Simulation summary

Calculations on LuMgF5 [P21/c] with PBE0 yield a calculated E_g^dir of 10.02 eV, a density ρ of 5.28 g/cm3 and a decomposition energy ΔE_d (compound minus competing phases) of 56 meV atom⁻¹.
With hybrid DFT (HSE06), we obtain for Ba3Lu4O9 [R32] a calculated E_g^dir of 4.70 eV and a calculated E_g (with SOC) of 4.66 eV. In the lab, Ba3Lu4O9 (R3) shows a band gap of 5.64 eV (powder, diffuse reflectance).
Calculations on CaAcSb2 [P63/mmc] with hybrid DFT (HSE06) yield a calculated E_g^dir of 0.90 eV.
Calculations on tetragonal perovskite TiSnO3 [P4mm] with hybrid DFT (HSE06) yield a calculated E_g^dir of 3.32 eV.
With hybrid DFT (HSE06), we obtain for BiRhTe [P213] a calculated E_g^dir of 0.62 eV.
With hybrid DFT (HSE06), we obtain for ordered Mg0.5Cd0.5Sb2 [F222] a calculated E_g^dir of 1.28 eV.
Calculations on B3As2P [I-4m2] with hybrid DFT (HSE06) yield a calculated E_g^dir of 1.72 eV, a calculated E_g (with SOC) of 1.66 eV, a density ρ of 4.58 g/cm3 and a decomposition energy ΔE_d (compound minus competing phases) of 30 meV atom⁻¹.
With r2SCAN+U, we obtain for TiV2O7 [Pa-3] a calculated E_g^dir of 2.51 eV.
Calculations on Li2Nb4O11 [R-3c] with hybrid DFT (HSE06) yield a calculated E_g^dir of 4.43 eV, a calculated E_g (with SOC) of 4.12 eV, a density ρ of 4.61 g/cm3 and a decomposition energy ΔE_d (compound minus competing phases) of 42 meV atom⁻¹.
With DFT (r2SCAN), we obtain for Zr2CoNiGeSb [R3m] a calculated E_g^dir of 1.14 eV.
With hybrid DFT (HSE06), we obtain for Tl2GaGe2Si2BO12 [I-4] a calculated E_g^dir of 5.41 eV.
With r2SCAN+U, we obtain for AlMoO3 [P63/mmc] a calculated E_g^dir of 3.95 eV and a calculated E_g (with SOC) of 3.76 eV.
With hybrid DFT (HSE06), we obtain for GaSnSbO6 [P42nm] a calculated E_g^dir of 3.03 eV.
With r2SCAN+rVV10, we obtain for HgWS2 [P-6m2] a calculated E_g^dir of 0.28 eV and a calculated E_g (with SOC) of 0.00 eV.
With hybrid DFT (HSE06), we obtain for CsDyCdSe3 [Cmcm] (remark: 4f levels left out) a calculated E_g^dir of 3.11 eV and a calculated E_g (with SOC) of 2.99 eV. Experimentally, it has a band gap of 2.57 eV (single crystal, (010) face).
With hybrid DFT (HSE06), we obtain for LiGaAl2SnAs4 [R3m] a calculated E_g^dir of 1.92 eV.
With hybrid DFT (HSE06), we obtain for ZnAl2GeSb4 [Pmn21] a calculated E_g^dir of 1.00 eV.
Calculations on Na2TiSe3 [C2/m] with hybrid DFT (HSE06) yield a calculated E_g^dir of 1.78 eV.
With hybrid DFT (HSE06), we obtain for Pt2TiO6 [Pnnm] a calculated E_g^dir of 2.06 eV.
Calculations on Sr3SiO [Pnma] with hybrid DFT (HSE06) yield a calculated E_g^dir of 0.76 eV and a calculated E_g (with SOC) of 0.75 eV. When Sr3SiO (Pnma) is measured, the band gap is 0.84 eV (powder, diffuse reflectance) and the optical gap is 0.84 eV (from a Tauc plot for a direct gap, at room temperature, by diffuse reflectance, on a pressed powder).
Calculations on MgIn2SiAs4 [I-4] with hybrid DFT (HSE06) yield a calculated E_g^dir of 1.16 eV, a density ρ of 4.68 g/cm3 and a decomposition energy ΔE_d (compound minus competing phases) of 19 meV atom⁻¹.
Calculations on Zn2SnSiAs4 [I-4] with hybrid DFT (HSE06) yield a calculated E_g^dir of 1.37 eV.
Calculations on Mg4B6O12S [I-43m] with hybrid DFT (HSE06) yield a calculated E_g^dir of 7.29 eV.
With hybrid DFT (HSE06), we obtain for MgSn2O5 [Cmc21] a calculated E_g^dir of 3.88 eV, a density ρ of 5.49 g/cm3 and a decomposition energy ΔE_d (compound minus competing phases) of 53 meV atom⁻¹.
With r2SCAN+rVV10, we obtain for InPSe2S2 [P-4] a calculated E_g^dir of 2.28 eV.
With hybrid DFT (HSE06), we obtain for Li2GaGeO3N [Pmn21] a calculated E_g^dir of 3.45 eV, a density ρ of 4.22 g/cm3 and a decomposition energy ΔE_d (compound minus competing phases) of 102 meV atom⁻¹.
With hybrid DFT (HSE06), we obtain for Tl2HgS4 [P212121] a calculated E_g^dir of 1.27 eV.
With r2SCANh, we obtain for ZnTiO3 (zinc metatitanate) [P21/c] a calculated E_g^dir of 4.22 eV, a density ρ of 5.32 g/cm3 and a decomposition energy ΔE_d (compound minus competing phases) of 47 meV atom⁻¹. When ZnTiO3 (R-3) is measured, the band gap is 3.1 eV and the density is 5.12 g/cm³ (298 K).
Calculations on Ba3Ga3N5 [C2/c] with hybrid DFT (HSE06) yield a calculated E_g^dir of 2.63 eV, a calculated E_g (with SOC) of 2.59 eV, a density ρ of 6.02 g/cm3 and a decomposition energy ΔE_d (compound minus competing phases) of 8 meV atom⁻¹. Experimentally, it has a density of 6.004 g/cm³ (monoclinic, calculated from X-ray cell).
With hybrid DFT (HSE06), we obtain for Sr2EuMgSi2O8 [P-1] a calculated E_g^dir of 2.97 eV.
With hybrid DFT (HSE06), we obtain for scheelite-type LiBiF4 a calculated E_g^dir of 6.53 eV.
With hybrid DFT (HSE06), we obtain for Na2PdTeS [Cm] a calculated E_g^dir of 1.98 eV.